{"compound": "ordered AlP0.5As0.5", "space_group": "No. 166", "system": "+1.6% biaxial strain in the (0001) plane", "method": "r2SCAN-L", "volume [Å³ per atom]": 17}
{"compound": "Zr2CTe", "space_group": "No. 194", "system": "on the lattice of Zr2BTe", "method": "GGA-PBEsol", "resistivity at 300 K [μΩ cm]": 20}
{"compound": "Ni4AuSn3", "space_group": "P4/mmm", "method": "LDA", "density of states within about 0.2 eV of the Fermi level [states/eV per atom]": 0.439}
{"compound": "ScGa5N6", "space_group": "No. 115", "method": "PET-OMat-S (machine-learned potential)", "elastic constant C44 [GPa]": 90.72, "Poisson's ratio (Hill average)": 0.281, "longitudinal speed of sound in a polycrystal [km/s]": 7.027, "transverse speed of sound in a polycrystal [km/s]": 3.879, "elastic Debye temperature [K]": 558.5}
{"compound": "ordered AlP0.4As0.2Sb0.4", "space_group": "No. 160", "method": "GGA-PBEsol", "volume [Å³ per atom]": 24}
{"compound": "PbZnSeTe", "space_group": "Cc", "method": "PET-OMAD-S (machine-learned potential)", "lowest optical phonon at the zone centre (negative if imaginary) [cm⁻¹]": 33.33}
{"compound": "Cu6InSn", "space_group": "No. 187", "system": "on the lattice of Ni6InSn", "method": "HSE06", "calculated band gap [eV]": 0.0}
{"compound": "Ca2AgCuAs2", "space_group": "No. 187", "method": "MS1", "calculated band gap [eV]": 0.0}
{"compound": "LaLuAg2Cu2Zn6", "space_group": "No. 44", "system": "-1.6% biaxial strain in the (010) plane", "method": "r²SCAN", "longest distance from Lu to its first shell of neighbours [Å]": 2.950, "strain normal to the (010) plane [%]": 1.159}
{"compound": "Cd6Te5Se", "space_group": "No. 8", "system": "+2.25% biaxial strain in the (010) plane", "method": "GGA-PBEsol", "volume [Å³ per atom]": 34}
{"compound": "r-BN", "space_group": "R3m", "method": "rev-vdW-DF2", "volume [Å³ per atom]": 9, "measured": "BN (F-43m): volume 5.91 Å³/atom (diffraction)"}
{"compound": "ordered HfSnTe1.5S2.5", "space_group": "No. 1", "method": "rVV10", "remark": "doubtful: it relaxed to a cell whose proportions differ from the given one's by over 8%", "volume [Å³ per atom]": 28}
{"compound": "Ra2MgSeO6", "space_group": "No. 225", "method": "r²SCAN", "formation energy [eV per atom]": -2.1}
{"compound": "BeCdO2", "space_group": "No. 26", "method": "HSE06", "volume [Å³ per atom]": 11}
{"compound": "FrOsF6", "space_group": "R-3m", "system": "-2% biaxial strain in the (10-10) plane", "method": "r²SCAN", "largest spin moment on one atom [μB]": 1.673, "energy relative to the unstrained cell [meV/atom]": 1.595, "mean in-plane stress, positive in tension [GPa]": -0.675}
{"compound": "In3Ga3As2Sb4", "space_group": "No. 156", "method": "HSE06", "calculated band gap [eV]": 0.0}
{"compound": "MoSnS2Se2", "space_group": "No. 6", "method": "BEEF-vdW", "formation energy [eV per atom]": -0.4}
{"compound": "Cu3Ga3SiSe8", "space_group": "No. 81", "method": "r²SCAN", "volume [Å³ per atom]": 22}
{"compound": "SrS3", "space_group": "No. 7", "method": "r2SCAN+D3(BJ)-ATM", "hole mass (harmonic mean over directions) [m_e]": 0.950}
{"compound": "ordered GaAs0.2Sb0.8", "space_group": "No. 44", "method": "r²SCAN", "remark": "doubtful: the gap is so narrow that the bands may be inverted", "hole mass (harmonic mean over directions) [m_e]": 0.056}
{"compound": "TaWSe3Te", "space_group": "No. 156", "system": "+3% biaxial strain in the (0001) plane, other dimensions held", "method": "HSE06", "calculated band gap [eV]": 0.0}
{"compound": "ordered Ga0.2Al0.8N", "space_group": "No. 87", "method": "AK13", "mean electronic relative permittivity": 5.095, "long-wavelength refractive index (mean over directions)": 2.257, "birefringence (extraordinary less ordinary index)": 0.013}
{"compound": "ordered Cd0.5Mg0.5S0.25Se0.75", "space_group": "No. 156", "method": "HSE12", "calculated smallest direct gap [eV]": 2.564}
{"compound": "CdAl4P4Te", "space_group": "No. 160", "system": "+2% uniaxial strain along [11-20]", "method": "GGA-PBEsol", "volume [Å³ per atom]": 23}
{"compound": "ScBi3Se2Te4", "space_group": "No. 6", "method": "r2SCAN+D3(BJ)", "remark": "doubtful", "hole mass (harmonic mean over directions) [m_e]": 0.936}
{"compound": "HfTi3S3Se5", "space_group": "P3m1", "method": "HSE06+D3(BJ)", "bulk modulus [GPa]": 47}
{"compound": "NiGeF6", "space_group": "No. 148", "method": "r²SCAN", "lowest optical phonon at the zone centre (negative if imaginary) [cm⁻¹]": 146.4}
{"compound": "Li", "space_group": "Im-3m", "system": "-2.4% uniaxial strain along [001]", "method": "rev-vdW-DF2", "density of states within about 0.2 eV of the Fermi level [states/eV per atom]": 0.485, "mean Fermi velocity [10⁵ m/s]": 8.281, "energy relative to the unstrained cell [meV/atom]": -0.196, "uniaxial stress, positive in tension [GPa]": 0.100}
{"compound": "SnTiGe2Te2", "space_group": "No. 99", "method": "r²SCAN", "volume [Å³ per atom]": 23}
{"compound": "ordered Ta0.5Nb0.5", "space_group": "No. 11", "method": "AM05", "formation energy [eV per atom]": 0.0}
{"compound": "Ta2Sn", "space_group": "P63/mmc", "method": "GGA-PBEsol", "calculated band gap [eV]": 0.0}
{"compound": "Ge2Se", "space_group": "Cmcm", "system": "at 2 GPa", "method": "rVV10", "volume [Å³ per atom]": 25}